First-principles data

Al2CuAgTe4 (I-42m)
functional: SOGGA
V/N: 28.0 Å³ per atom

Ca3SrBa4Te8 (R-3m)
functional: PBEsol
V/N: 37.0 Å³ per atom

SnPd2Sc (P63/mmc)
functional: PBEsol
V/N: 18.1 Å³ per atom
experiment: SnPd2Sc (Fm-3m): volume 17.19 Å³/atom (diffraction)

L10 FeNi (P4/mmm)
functional: PBEsol
V/N: 10.8 Å³ per atom
experiment: volume 11.49 Å³/atom (diffraction)